Cd4BeO5 (space group P21/c) was studied in r2SCAN, where its net magnetic moment μ equals 0.00 Bohr magnetons per atom.
orthorhombic SrTcO3 was studied in r2SCAN, where its calculated E_g equals 1.42 eV.
Within r2SCAN+rVV10, Bi2PdHfSe6 (space group P-1) is found to have a ρ of 7.18 g/cm³, an energy above the lowest-energy combination of other phases of 64 meV/atom, a cohesion energy of 3.94 eV per atom and a total density of states (TDOS) at E_F of 0.17 per eV per atom.
Heusler Co2TiSn (space group Fm-3m) (double counting: fixed, bands: pbesol, kelvin: 600) was studied in PBEsol+DMFT at 600 K with a fixed double counting, paramagnetic, where its charge gap of the paramagnetic DMFT solution equals 0.0 eV, its mass renormalisation factor within DMFT equals 2.04, its DMFT Sommerfeld coefficient per mole of formula units equals 25.9 mJ/(mol K²), its largest long-time local moment (z component, paramagnetic DMFT) equals 0.55 Bohr magnetons and its largest instantaneous local magnetic moment along one axis from DMFT equals 1.59 Bohr magnetons.
MgNiFeSnSe4 (space group Pmmm) was studied in r2SCAN+rVV10, where its net magnetic moment μ equals 0.04 Bohr magnetons per atom.
Within r2SCAN, Ca2As2O7 (space group Imma) is found to have a net magnetic moment μ of 0.00 Bohr magnetons per atom.
A (10-10)-oriented surface of silver indium sulfide (AgInS2) (space group P63mc) was studied in r2SCAN, where its ionization energy equals 5.92 eV.
Zr2CS2 (space group P-3m1) was studied in r2SCAN, where its formation energy per atom equals -1.38 eV per atom.
MnRu2Se5 (space group Cmc21) was studied in r2SCAN+rVV10 (remark: the magnetic order is undecided), where its largest atom-resolved magnetic moment equals 4.29 Bohr magnetons, its magnetisation μ_0M equals 0.00 T and its E(lowest non-FM order) − E(FM) equals -94 meV per magnetic atom.
Within r2SCAN+rVV10, La2SnO5 (space group P63/mmc) is found to have a ρ of 5.88 g/cm³, an energy above the lowest-energy combination of other phases of 292 meV/atom and a cohesion energy of 6.13 eV per atom.
Within r2SCAN+rVV10, the (100) surface of perovskite BaZrS3 (space group Pnma) is found to have a specific surface energy of 0.73 J m⁻².
Within r2SCAN, Hf2Fe3Co (space group R-3m) is found to have a ρ of 11.26 g/cm³, an energy above the lowest-energy combination of other phases of 23 meV/atom, a cohesion energy of 5.50 eV per atom and a total density of states (TDOS) at E_F of 0.53 per eV per atom.
Within r2SCAN, LiAlH4 (space group P2/c) is found to have a calculated smallest valence-to-conduction band separation at the same k-point of 4.51 eV.
LiHf4B6 (space group P-6m2) was studied in r2SCAN, where its ρ equals 9.72 g/cm³, its cohesion energy equals 6.64 eV per atom and its total density of states (TDOS) at E_F equals 0.187 per eV per atom.
Within r2SCAN+U, columbite copper niobate is found to have a bulk modulus of 142 GPa.
Within r2SCAN, CuV8O20 (space group Amm2) is found to have an elastic shear modulus of 28 GPa and a Young's modulus (Y) of 72 GPa.
TaMoCo4ZnGa (space group P4/mmm) was studied in r2SCAN, where its V/N equals 12.6 Å³/atom.
Fe2ZnAl (space group I4/mmm) was studied in r2SCAN, where its formation energy per atom equals -0.14 eV per atom.
Ba3Fe4Zn2As4P2 (space group I-4m2) was studied in PBEsol+DMFT at 600 K with a fixed double counting, where its magnetic-ion character at the poorer band edge in DMFT, set to 0 if gapless or if a wide band determines the gap equals 0.00 %.
Cu3WO5 (space group Pma2) was studied in r2SCAN+U, where its net magnetic moment μ equals 0.00 Bohr magnetons per atom.
Within r2SCAN, TiVGaC (space group P-3m1) is found to have a bulk modulus of 169 GPa.
Within PBEsol+DMFT at 600 K with a fixed double counting, paramagnetic, NiPd2 (space group I4/mmm) is found to have a charge gap of the paramagnetic DMFT solution of 0.0 eV, a mass renormalisation factor within DMFT of 1.90, a DMFT Sommerfeld coefficient per mole of formula units of 33.9 mJ/(mol K²), a largest instantaneous local magnetic moment along one axis from DMFT of 1.08 Bohr magnetons and a largest long-time local moment (z component, paramagnetic DMFT) of 0.60 Bohr magnetons.
Within r2SCAN+rVV10, YMnTe3 (space group Pnma) is found to have a formation energy per atom of -1.00 eV per atom.
NiFeO2(OH)2 (space group Cc) was studied in r2SCAN+U, where its V/N equals 7.9 Å³/atom.
iron phosphate (FePO4) (space group C2221) was studied in r2SCAN+U, where its V/N equals 15.5 Å³/atom. In experiments on FePO4 (P3121), the volume is 13.62 Å³/atom (173 K, diffraction).
ScSn2Bi3 (space group R-3m) was studied in r2SCAN+rVV10, where its ρ equals 8.34 g/cm³, its energy above the lowest-energy combination of other phases equals 144 meV/atom, its cohesion energy equals 3.27 eV per atom and its total density of states (TDOS) at E_F equals 0.66 per eV per atom.
Within r2SCAN+rVV10, PbZr3O2 (space group P-4m2) is found to have a formation energy per atom of -2.02 eV per atom.
Within r2SCAN, AlB8 (space group Pm) is found to have a ρ of 2.65 g/cm³, an energy above the lowest-energy combination of other phases of 28 meV/atom, a cohesion energy of 5.91 eV per atom and a total density of states (TDOS) at E_F of 0.02 per eV per atom.
The (112) surface of Fe2NiGa4 (space group I4/mmm) was studied in r2SCAN, where its work function equals 4.56 eV.
Ni2NbO5 (space group P2/c) was studied in r2SCAN+U, where its V/N equals 10.6 Å³/atom.
Nb2MoTe4 (space group P63/m) was studied in r2SCAN+rVV10, where its calculated E_g equals 0.47 eV.
ZrFe2Cu (space group I4/mmm) was studied in r2SCAN, where its ρ equals 7.48 g/cm³, its energy above the lowest-energy combination of other phases equals 198 meV/atom, its cohesion energy equals 4.70 eV per atom and its total density of states (TDOS) at E_F equals 0.51 per eV per atom.